First-principles data

tetragonal Ba2MnO4 (I4/mmm) was studied in r2SCAN, where its lattice constant a equals 3.924 Å, its cell parameter along the c axis equals 13.25 Å, its D_calc equals 6.406 g/cc and its average nearest-neighbour interatomic distance equals 2.165 Å.
Within r2SCAN, trigonal Hg2Be2SeTe3 (P3m1) is found to have a lattice constant a of 4.217 Å, a cell parameter along the c axis of 14.24 Å, a D_calc of 6.670 g/cc and an average nearest-neighbour interatomic distance of 2.526 Å.
Within PBEsol, tetragonal Ti2FeIr (P4/mmm) is found to have a lattice constant a of 2.977 Å, a cell parameter along the c axis of 6.115 Å, a D_calc of 10.53 g/cc and an average nearest-neighbour interatomic distance of 2.573 Å.
Within r2SCAN, tetragonal La2BiAs (P4/mmm) (under an applied pressure of 2 GPa) is found to have a lattice constant a of 4.505 Å, a cell parameter along the c axis of 6.376 Å, a D_calc of 7.209 g/cc, an average nearest-neighbour interatomic distance of 3.185 Å, a shortest As–neighbor distance in the first coordination shell of 3.185 Å and a longest As–neighbour distance in the first coordination sphere of 3.188 Å.
triclinic FeVP2O8F2 (P-1) was studied in PBEsol, where its lattice constant a equals 5.009 Å, its unit cell dimension b equals 5.154 Å, its cell parameter along the c axis equals 7.255 Å, its D_calc equals 3.378 g/cc and its average nearest-neighbour interatomic distance equals 1.632 Å.
Within HSE06+D3, Nb2Re2S7Te (Pm) (+1.5% uniaxial strain along [010]) is found to have a lattice constant a of 5.508 Å, a unit cell dimension b of 3.251 Å, a cell parameter along the c axis of 12.85 Å, a D_calc of 6.569 g/cc, an average nearest-neighbour interatomic distance of 2.407 Å and a shortest Re–neighbor distance in the first coordination shell of 2.368 Å.
Within r2SCAN, rhombohedral InGa6P3As4 (R3m) is found to have a lattice constant a of 3.986 Å, a cell parameter along the c axis of 68.43 Å, a D_calc of 4.897 g/cc, an average nearest-neighbour interatomic distance of 2.410 Å, a shortest P–neighbor distance in the first coordination shell of 2.350 Å and a longest P–neighbour distance in the first coordination sphere of 2.494 Å.
tetragonal Sc4FeAl3 (P4/mmm) (+0.8% (001) biaxial strain) was studied in r2SCAN, where its lattice constant a equals 3.264 Å, its cell parameter along the c axis equals 13.73 Å, its D_calc equals 3.594 g/cc, its average nearest-neighbour interatomic distance equals 2.852 Å, its shortest Al–neighbor distance in the first coordination shell equals 2.918 Å and its longest Al–neighbour distance in the first coordination sphere equals 3.630 Å.
trigonal Sc2H2ClBr3 (P3m1) was studied in HSE06+D3, where its lattice constant a equals 3.556 Å, its cell parameter along the c axis equals 13.96 Å, its D_calc equals 3.989 g/cc and its average nearest-neighbour interatomic distance equals 2.388 Å.
monoclinic HfZrTiN3 (P2/m) was studied in r2SCAN, where its lattice constant a equals 5.482 Å, its unit cell dimension b equals 3.159 Å, its cell parameter along the c axis equals 7.671 Å, its D_calc equals 8.989 g/cc, its average nearest-neighbour interatomic distance equals 2.205 Å and its lattice angle β of the conventional cell equals 90.10 degrees.
Within r2SCAN+D3(BJ), NbSn2Se6 (C2/m) (at 1.5 GPa) is found to have a lattice constant a of 13.56 Å, a unit cell dimension b of 3.675 Å, a cell parameter along the c axis of 8.967 Å, a D_calc of 6.113 g/cc, an average nearest-neighbour interatomic distance of 2.630 Å and a shortest Nb–neighbor distance in the first coordination shell of 2.588 Å.
Within rev-vdW-DF2, monoclinic Hf2VS4Se2 (Cm) is found to have a lattice constant a of 18.35 Å, a unit cell dimension b of 3.531 Å, a cell parameter along the c axis of 5.903 Å, a D_calc of 6.026 g/cc, an average nearest-neighbour interatomic distance of 2.485 Å and a lattice angle β of the conventional cell of 90.19 degrees.
Ba2SbVN4 (P4mm) was studied in r2SCAN, where its lattice constant a equals 4.099 Å, its cell parameter along the c axis equals 8.098 Å, its D_calc equals 6.143 g/cc and its average nearest-neighbour interatomic distance equals 2.173 Å.
Sr2WTiO6 (C2/m) was studied in PBEsol, where its lattice constant a equals 9.625 Å, its unit cell dimension b equals 5.557 Å, its cell parameter along the c axis equals 5.558 Å, its D_calc equals 6.881 g/cc, its average nearest-neighbour interatomic distance equals 2.119 Å and its lattice angle β of the conventional cell equals 125.3 degrees.
tetragonal CrPd5Te (P4/mmm) was studied in r2SCAN, where its lattice constant a equals 3.977 Å, its cell parameter along the c axis equals 7.484 Å, its D_calc equals 9.986 g/cc and its average nearest-neighbour interatomic distance equals 2.710 Å.
WMoO6 (P3m1) was studied in r2SCAN, where its lattice constant a equals 5.410 Å, its cell parameter along the c axis equals 13.37 Å, its D_calc equals 5.522 g/cc and its average nearest-neighbour interatomic distance equals 1.780 Å.
Within PBEsol, tetragonal Rh2Co3 (I4/mmm) is found to have a lattice constant a of 2.597 Å, a cell parameter along the c axis of 17.39 Å, a D_calc of 10.83 g/cc, an average nearest-neighbour interatomic distance of 2.483 Å, a shortest Rh–neighbor distance in the first coordination shell of 2.568 Å and a longest Rh–neighbour distance in the first coordination sphere of 2.666 Å.
orthorhombic CuZnGa2 (Cmcm) (-2% (010) biaxial strain) was studied in r2SCAN, where its lattice constant a equals 3.743 Å, its unit cell dimension b equals 8.745 Å, its cell parameter along the c axis equals 7.285 Å, its D_calc equals 7.474 g/cc, its average nearest-neighbour interatomic distance equals 2.479 Å and its shortest Cu–neighbor distance in the first coordination shell equals 2.478 Å.
tetragonal Ta4Ir5P5 (I-4) (under an applied pressure of 6 GPa) was studied in HSE06, where its lattice constant a equals 9.079 Å, its cell parameter along the c axis equals 5.827 Å, its D_calc equals 12.72 g/cc, its average nearest-neighbour interatomic distance equals 2.467 Å, its shortest P–neighbor distance in the first coordination shell equals 2.454 Å and its longest P–neighbour distance in the first coordination sphere equals 2.965 Å.
Within HSE06+D3, orthorhombic sulfurous anhydride (Aea2) is found to have a lattice constant a of 6.099 Å, a unit cell dimension b of 5.954 Å, a cell parameter along the c axis of 6.276 Å, a D_calc of 1.867 g/cc, an average nearest-neighbour interatomic distance of 1.423 Å and a shortest S–neighbor distance in the first coordination shell of 1.423 Å. In the lab, it shows a = 6.07, b = 5.94, c = 6.14 Å (143 K, diffraction, on the paper's own axes). In the lab, SO2 (phase not stated) shows a density of 1.9 g/cm³.
Within PBEsol, tetragonal ordered Ba2Zn0.5Cd0.5 (P4/nmm) is found to have a lattice constant a of 4.126 Å, a cell parameter along the c axis of 29.37 Å, a D_calc of 4.829 g/cc and an average nearest-neighbour interatomic distance of 3.486 Å.
HfZr5C6 (C2/m) was studied in r2SCAN, where its lattice constant a equals 5.756 Å, its unit cell dimension b equals 9.969 Å, its cell parameter along the c axis equals 5.757 Å, its D_calc equals 7.535 g/cc, its average nearest-neighbour interatomic distance equals 2.341 Å and its lattice angle β of the conventional cell equals 109.5 degrees.
Within r2SCAN, tetragonal YPd5Al2 (I4/mmm) (under an applied pressure of 15 GPa) is found to have a lattice constant a of 4.005 Å, a cell parameter along the c axis of 14.45 Å, a D_calc of 9.668 g/cc, an average nearest-neighbour interatomic distance of 2.587 Å, a shortest Al–neighbor distance in the first coordination shell of 2.505 Å and a longest Al–neighbour distance in the first coordination sphere of 2.833 Å. Experiment gives YPd5Al2 (tetragonal ZrNi2Al5-type, I4/mmm) at ambient pressure a = 4.121, c = 14.822 Å (powder, X-ray diffraction).
Within HSE06+D3, trigonal SnGeSSe3 (P3m1) (+0.8% (0001) biaxial strain) is found to have a lattice constant a of 3.684 Å, a cell parameter along the c axis of 24.83 Å, a D_calc of 5.238 g/cc, an average nearest-neighbour interatomic distance of 2.589 Å, a shortest S–neighbor distance in the first coordination shell of 2.493 Å and a longest S–neighbour distance in the first coordination sphere of 2.573 Å.
Ni3Ti-type TiPt3 was studied in r2SCAN, where its lattice constant a equals 5.556 Å, its cell parameter along the c axis equals 9.047 Å, its D_calc equals 17.39 g/cc, its average nearest-neighbour interatomic distance equals 2.773 Å, its shortest Ti–neighbor distance in the first coordination shell equals 2.773 Å and its longest Ti–neighbour distance in the first coordination sphere equals 2.778 Å. Experimentally, it has a = 5.52, c = 9.019 Å (D0_24).
Ag2SnSe2Te (Cmc21) (at 1.5 GPa) was studied in HSE06, where its lattice constant a equals 12.78 Å, its unit cell dimension b equals 7.556 Å, its cell parameter along the c axis equals 7.210 Å, its D_calc equals 5.914 g/cc, its average nearest-neighbour interatomic distance equals 2.586 Å and its shortest Ag–neighbor distance in the first coordination shell equals 2.621 Å.
tetragonal Hg2ZnTe3 (I4/mmm) was studied in r2SCAN, where its lattice constant a equals 4.218 Å, its cell parameter along the c axis equals 18.09 Å, its D_calc equals 8.767 g/cc and its average nearest-neighbour interatomic distance equals 2.932 Å.
tetragonal TaNbCo3Al3 (P4mm) was studied in r2SCAN, where its lattice constant a equals 3.843 Å, its cell parameter along the c axis equals 7.434 Å, its D_calc equals 8.041 g/cc, its average nearest-neighbour interatomic distance equals 2.499 Å, its shortest Ta–neighbor distance in the first coordination shell equals 2.416 Å and its longest Ta–neighbour distance in the first coordination sphere equals 2.416 Å.
Within r2SCAN, rhombohedral Lu6TaO12 (R-3) (-2% (0001) biaxial strain) is found to have a lattice constant a of 9.436 Å, a cell parameter along the c axis of 9.251 Å, a D_calc of 9.935 g/cc, an average nearest-neighbour interatomic distance of 2.077 Å, a shortest Lu–neighbor distance in the first coordination shell of 2.129 Å and a longest Lu–neighbour distance in the first coordination sphere of 2.501 Å.
ZnGaAlS4 (I-4) was studied in r2SCAN, where its lattice constant a equals 5.305 Å, its cell parameter along the c axis equals 10.39 Å, its D_calc equals 3.298 g/cc and its average nearest-neighbour interatomic distance equals 2.276 Å.
GaBiS2 (C2/c) was studied in PBEsol, where its lattice constant a equals 16.52 Å, its unit cell dimension b equals 3.531 Å, its cell parameter along the c axis equals 6.148 Å, its D_calc equals 6.411 g/cc, its average nearest-neighbour interatomic distance equals 2.505 Å and its lattice angle β of the conventional cell equals 97.88 degrees.
orthorhombic Ni3Fe (Pmmn) (-3% (001) biaxial strain) was studied in PBEsol, where its lattice constant a equals 3.877 Å, its unit cell dimension b equals 4.790 Å, its cell parameter along the c axis equals 4.405 Å, its D_calc equals 9.413 g/cc, its average nearest-neighbour interatomic distance equals 2.388 Å and its shortest Ni–neighbor distance in the first coordination shell equals 2.380 Å.